Computed values

Within DFT-PBEsol, HfSi3C4 [Pm] (under 3 GPa) is found to have a lattice constant a of 5.433 Å, a lattice constant b of 2.771 Å, a lattice constant c of 6.992 Å, a density of 5.244 g/cm³, a mean distance to the nearest neighbour of 1.785 Å and a mean distance from the Hf site to its 4 nearest neighbours of 2.271 Å. TiMoTe4 [P-6m2] (+4.5% shear strain between [11-20] and [0001]) was studied in rVV10, where its density of states within about 0.2 eV of the Fermi level equals 0.316 states/eV per atom, its energy relative to the unstrained cell equals 1.830 meV/atom and its shear stress equals 0.437 GPa. Within DFT-PBEsol, δ′-Ti2N [I41/amd] (-2.4% biaxial strain parallel to (001)) is found to have a strain normal to the (001) plane of 1.385 %. La3Ti2N3O4 [Immm] was studied in DFT-PBE, where its volume equals 13 Å³ per atom. Within PW91, LaYO3 [C2/m] (under biaxial strain of -3% in the (001) plane, other dimensions fixed) is found to have an electron effective mass of 1.30 electron masses. Mo2SeTe3 [P3m1] (+2.4% biaxial strain parallel to (0001)) was studied in rev-vdW-DF2, where its lattice constant a equals 3.559 Å, its lattice constant c equals 13.63 Å, its density equals 7.260 g/cm³, its mean distance to the nearest neighbour equals 2.689 Å, its shortest distance from Te to its first shell of neighbours equals 2.734 Å and its longest distance from Te to its first shell of neighbours equals 2.746 Å. InSbSTe2 [R3m] was studied in SevenNet-0+D3(BJ) (machine-learned potential), where its bulk modulus equals 42 GPa. CaNi2Si2 [I4/mmm] was studied in DFT-PBE, where its density of states within about 0.2 eV of the Fermi level equals 0.598 states/eV per atom. 211 MAX phase Nb2CAl was studied in DFT-r2SCAN, where its volume equals 15 Å³ per atom. Fe2GeSi [P-6m2] (+3% biaxial strain in the (0001) plane) was studied in AM05, where its magnetic moment equals 0.5 μB per atom. As measured, unstrained FeSi0.5Ge0.5 (alloy, cubic FeSi type, P213) has a saturation moment per atom of 0.1 μB (polycrystal, 5 K, spontaneous moment, SQUID magnetometry). Within PET-OMat-S+D3(BJ) (machine-learned potential), Ca6As2Cl3Br3 [Pmmm] (-3% biaxial strain parallel to (001)) is found to have an energy relative to the unstrained cell of 18.13 meV/atom and a mean in-plane stress, positive in tension of -3.778 GPa. Within DFT-PBEsol, HfNaTeSe [R3m] (under 8 GPa) is found to have a volume of 21 Å³ per atom. HfNb4C2N3 [R3m] (-0.8% biaxial strain parallel to (0001)) was studied in r2SCAN+rVV10, where its density of states within about 0.2 eV of the Fermi level equals 0.302 states/eV per atom. AuBiO2 [P4mm] was studied in DFT-PBE (remark: without LO-TO splitting), where its highest zone-center phonon equals 359 cm⁻¹. Within SevenNet-l3i5 (machine-learned potential), NaBeAs [P63/mmc] is found to have a volume of 19 Å³ per atom. Measurements on it find a volume of 18.85 Å³/atom (diffraction). ScGaO3 [R3c] was studied in MACE-MPA-0 (machine-learned potential), where its formation energy equals -2.8 eV per atom.